Calculated properties

At the PET-OMAD-S (machine-learned potential) level, InGa4Sb5 (space group R3m, no. 160) (at 3 GPa) shows a lowest q = 0 optical phonon frequency ν_opt (minus sign if imaginary) of 23.38 cm⁻¹.
At the AM05 level, Pd2B (space group P6_3/mmc, no. 194) shows a mean density of states in a window of roughly ±0.2 eV centred on EF of 0.537 states/eV per atom.
According to B1WC, Cd2ZnSe3 (space group P3m1, no. 156) has a calculated energy band gap of 1.50 eV. In the lab, Cd2ZnSe3 (alloy, P63mc) shows a band gap of 1.99 eV (295 K, photoluminescence).
At the HSE12s+SOC level, WB2 (space group R-3m, no. 166) shows a mean density of states in a window of roughly ±0.2 eV centred on EF of 0.256 states/eV per atom.
At the HSE06 hybrid DFT level, Au2Tl2I3Br5 (space group P1, no. 1) (+1.5% (001) biaxial strain) shows a calculated direct gap Eg,dir of 1.328 eV.
At the rVV10 level, W2SeS2Te (space group Cm, no. 8) (+0.5% [001] uniaxial strain) shows an average volume per atom of 21.4 Å^3/atom.
According to PET-MAD-S 1.6 (machine-learned potential), InGa2NSb2 (space group Cm, no. 8) has an average volume per atom of 23.2 Å^3/atom.
At the HSE06+D3(BJ) level, Zr2SSe2Te (space group Cm) shows a ΔEf of -1.48 eV atom⁻¹.
According to HSE06 hybrid DFT, SiO2 (space group Ibam, no. 72) (-3.6% [100] uniaxial strain, lateral dimensions fixed) has a calculated direct gap Eg,dir of 7.876 eV. As measured, unstrained SiO2 (P42/mnm) has an optical gap of 8.75 eV (single crystal, 290 K, optical absorption threshold).
According to r2SCAN meta-GGA, Sr2SSe (space group P4/mmm) has a calculated energy band gap of 2.78 eV.
According to BLYP, AgTlGeCl6 (space group P312) has an electron band mass of 1.54 m_0.
According to DFT (PBEsol), ScCu2GaO4 (space group P-3m1, no. 164) has an average volume per atom of 11.8 Å^3/atom.
At the PBE0 level, Ba4CaTe5 (space group I4/mmm, no. 139) (+0.8% (110) biaxial strain) shows a calculated energy band gap of 2.92 eV.
At the HSE06 hybrid DFT level, Ba2GaTaO6 (space group Fm-3m) shows a bulk modulus K of 172 GPa.
At the r2SCAN+D3(BJ) level, HfSSe (space group P3m1, no. 156) (lattice fixed to that of MoSSe) shows a mean distance to the closest neighbouring atom of 2.518 Å and an average distance from the Hf site to its 6 nearest neighbors of 2.532 Å.
At the PBEsol+DMFT level, V2Ru2PtAu3 (space group Fmmm, no. 69) shows a calculated energy band gap of 0.00 eV.
According to PBEsol+SOC, TiVPd2Si4 (space group P4/mmm, no. 123) has a mean density of states in a window of roughly ±0.2 eV centred on EF of 0.598 states/eV per atom.
At the rev-vdW-DF2 level, S (space group C222_1, no. 20) (+0.75% (001) biaxial strain) shows a calculated direct gap Eg,dir of 1.841 eV.
At the rVV10 level, AgH4MoNSe4 (space group I-4, no. 82) shows a lowest q = 0 optical phonon frequency ν_opt (minus sign if imaginary) of -171.7 cm⁻¹.
According to r2SCAN meta-GGA, InAl2P2As (space group I-4m2, no. 119) (-3.6% [110] uniaxial strain, lateral dimensions fixed) has an energy difference ΔE with respect to the unstrained lattice of 11.15 meV/atom and a uniaxial stress (tension positive) of -4.356 GPa.
According to optB88-vdW, Pb2CdSnTe4 (space group P4mm, no. 99) has a mean density of states in a window of roughly ±0.2 eV centred on EF of 0.132 states/eV per atom.
According to DFT (PBEsol), MnFeInGa (space group Pmmm, no. 47) (-2% (010) biaxial strain) has a lowest q = 0 optical phonon frequency ν_opt (minus sign if imaginary) of 110.3 cm⁻¹.
At the r2SCAN meta-GGA level, Li2GaBS4 (space group I-4) shows a ΔEf of -1.06 eV atom⁻¹.
According to PET-OMat-S (machine-learned potential), GaAlAsBi (space group R3m, no. 160) has an isotropic shear modulus μ (Hill approximation) of 25.45 GPa, an E_VRH of 64.53 GPa, a C11 of 81.41 GPa, a C12 of 28.76 GPa, a C13 of 26.43 GPa and a C33 of 90.97 GPa.
According to SCAN, Ti2SiGe3 (space group C2, no. 5) has a mean density of states in a window of roughly ±0.2 eV centred on EF of 0.343 states/eV per atom.
At the HLE17 level, Rb2MgGeTe4 (space group I-42m, no. 121) (-0.8% (100) biaxial strain) shows a calculated direct gap Eg,dir of 1.310 eV.
At the optB88-vdW level, Cu3TaSe3Te (space group R3m, no. 160) shows an average volume per atom of 24.3 Å^3/atom.
According to optB88-vdW, Rb2MgC2O6 (space group R-3m, no. 166) (remark: doubtful) has a hole eff. mass (directional harmonic avg.) of 1.855 m_0.
At the DSH level, Mg2C3 (space group Pnnm, no. 58) shows a calculated direct gap Eg,dir of 4.061 eV.
According to HSE06 hybrid DFT, FeAl2Si (space group P6_3/mmc, no. 194) (remark: without LO-TO splitting) has a top zone-centre optical mode of 422 cm⁻¹.
At the HSE06 hybrid DFT level, InGa3BNP4 (space group Cm, no. 8) shows a nearest-neighbor distance averaged over Ga atoms of 2.234 Å and a nearest-neighbor distance averaged over In atoms of 2.239 Å.
At the r2SCAN meta-GGA level, MgHf2C (space group R-3m, no. 166) shows a (ρλ)_ab of 14.24 10⁻¹⁶ Ω m², a ρ0 × λ (∥ c) of 28.75 10⁻¹⁶ Ω m² and a ΔE (vs. P63/mmc phase) of -18.41 meV/atom.